Calculations on Ga2 In5 P1 Sb6 (space group R3m, #160) (ε_biax = +1% in the (0001) plane) with DFT (r2SCAN) yield a strain energy of 1.946 meV/atom and a mean in-plane stress (negative in compression) of 0.989 GPa.
Calculations on Ag1 Mo1 Nb2 Ru4 (space group P4/mmm, #123) (ε_biax = -3% in the (001) plane, all other strains zero) with DFT (r2SCAN) yield a mean distance to the closest neighbouring atom of 2.642 Å, a shortest center-to-vertex distance in the Mo coordination polyhedron of 2.624 Å and a maximum first-shell Mo–neighbour separation r_max of 2.624 Å.
With hybrid DFT (HSE06), we obtain for CdMgZn3O5 (space group P1) (+1.2% uniaxial strain along [010]) a lattice constant a of 4.669 Å, a b-axis lattice constant of 5.784 Å, a cell length c of 5.696 Å, a density ρ of 5.358 g/cm^3, a mean distance to the closest neighbouring atom of 2.001 Å and a shortest center-to-vertex distance in the O coordination polyhedron of 1.966 Å.
With hybrid DFT (HSE06), we obtain for B2 Nb1 W1 (space group Amm2, #38) a mean density of states in a window of roughly ±0.2 eV centred on EF of 0.291 states/eV per atom and a Fermi velocity averaged over the Fermi surface of 7.486 10⁵ m/s.
With EAM (force field), we obtain for Fe3 Pt1 (space group P2/m, #10) (remark: without LO-TO splitting) a highest optical phonon frequency at Γ of 331 cm⁻¹.
Calculations on Na1 S1 Se1 Y1 (space group R3m, #160) with hybrid DFT (HSE06) (remark: doubtful: it includes the strain energy of another functional's geometry) yield an E_f of -1.99 eV/atom.
Calculations on Ga3 N4 Sb1 (space group Cm, #8) with hybrid DFT (HSE06) yield a calculated minimum direct band gap of 2.589 eV.
Calculations on Mg2GdLi (space group I4/mmm) with DFT (PBEsol) yield a net spin moment of 0.00 Bohr magnetons per atom.
With BEEF-vdW, we obtain for Ga6 S3 Se2 Te1 (space group P3m1, #156) (uniaxially strained by +1.5% along [1-100]) (remark: doubtful: the cells may differ in a second way, such as a distortion that only some of them made, so their differences needn't come from the stated change) a strain energy of 1.075 meV/atom.
With DFT (r2SCAN), we obtain for ZnHgSi2P4 (space group I-4) a calculated minimum direct band gap of 1.841 eV.
With LDA+SOC, we obtain for Ga1 P2 Zr6 (space group P-62m, #189) (ε_biax = -1.5% in the (0001) plane) a mean density of states in a window of roughly ±0.2 eV centred on EF of 0.476 states/eV per atom, a strain energy of 7.065 meV/atom and a mean in-plane stress (negative in compression) of -4.105 GPa.
Calculations on BaSrCl4 (space group P4/mmm) with DFT (LDA) yield a lowest zone-center optical phonon frequency (negative if imaginary) of 73.57 cm⁻¹.
With DFT (PBEsol), we obtain for ZrNbMn2 (space group I41/amd) (spins alternating (110) planes) a cell volume per atom of 14.6 Å3/atom.
With AM05, we obtain for Co4 Cu3 Ni5 (space group Pmm2, #25) (under an applied pressure of 10 GPa) a net spin moment of 0.76 Bohr magnetons per atom.
With SevenNet-0 (machine-learned potential), we obtain for Co9 Cu5 (space group Amm2, #38) (ε_biax = +2.4% in the (001) plane) a cell volume per atom of 11.4 Å3/atom.
Calculations on C1 Ga2 Ti6 (space group P4/mmm, #123) with PET-OMat-S (machine-learned potential) yield a cell volume per atom of 15.3 Å3/atom.
Calculations on A15 Nb3Si (space group Pm-3n, #223) (ε_biax = +2.4% in the (111) plane) with PET-OMat-S (machine-learned potential) yield a cell volume per atom of 17.3 Å3/atom. When unstrained Nb3Si (Pm-3m) is measured, the volume is 18.79 Å³/atom (diffraction).
Calculations on Rb3 Se1 Te3 V1 (space group R3m, #160) with DD-PBE0 yield a calculated band gap of 1.79 eV.
Calculations on Hg2 Po1 Te1 (space group P4/mmm, #123) (+3% strain along [110], no Poisson relaxation) with DFT (LDA) yield a lowest zone-center optical phonon frequency (negative if imaginary) of 14.41 cm⁻¹.
With RPA@PBEsol, we obtain for Al1 Ta1 W2 (space group Fm-3m, #225) (remark: doubtful: it includes the strain energy of another functional's geometry) an E_f of 0.15 eV/atom.
Calculations on As4 Ga7 P2 Sb1 (space group R3m, #160) (under an applied pressure of 4 GPa) with GFN1-xTB (tight binding) yield a cell volume per atom of 22.8 Å3/atom.
Calculations on SrGeF6 (space group Fm-3m) with DFT (r2SCAN) yield an arithmetic mean of the Voigt and Reuss shear moduli of 20.64 GPa, an aggregate Young's modulus Y (VRH) of 55.08 GPa, a c11 of 145.3 GPa, a c12 of 10.31 GPa and a c44 of 6.61 GPa.
Calculations on Sr3Ag2Zn2P4 (space group P-3m1) with TM yield a mean density of states in a window of roughly ±0.4 eV centred on EF of 0.102 states/eV per atom.
With DFT (PBEsol), we obtain for CaCuAuSn2 (space group P2/c) a cell volume per atom of 22.4 Å3/atom.
Calculations on Pb2CdSnSe4 (space group Cmmm) with PET-MAD-S 1.6 (machine-learned potential) yield a lowest zone-center optical phonon frequency (negative if imaginary) of -33.07 cm⁻¹.
With hybrid DFT (HSE06), we obtain for HfMo6P4 (space group P-6m2) (at 6 GPa) a calculated band gap of 0.00 eV.
Calculations on S1 Se5 V1 Zr2 (space group P3m1, #156) with r2SCAN+D3(BJ) yield a density ρ of 5.232 g/cm^3, a mean distance to the closest neighbouring atom of 2.602 Å, a lattice constant a of 3.674 Å, a cell length c of 17.93 Å and a mean distance between the zirconium site and the 6 closest atoms of 2.667 Å.
With PET-MAD-S 1.6 (machine-learned potential), we obtain for AgH2OCl (space group Pmma) (+1% biaxial strain in the (001) plane) a cell volume per atom of 14.3 Å3/atom.
Calculations on YIn5AlN7 (space group R3m) (+2% biaxial strain in the (0001) plane) with DFT (r2SCAN) yield an εzz (z normal to the (0001) plane) of -0.993 %.
With GW (G₀W₀@r2SCAN), we obtain for gold(III) chloride (space group P2_1/c, #14) a calculated minimum direct band gap of 3.019 eV.
Calculations on Rb3NbTe4 (space group I-43m) with DFT (PBEsol) yield a cell volume per atom of 41.2 Å3/atom.
Calculations on Al6 In1 P7 (space group R3m, #160) with DFT (r2SCAN) yield a conduction-band effective mass of 0.34 m_0.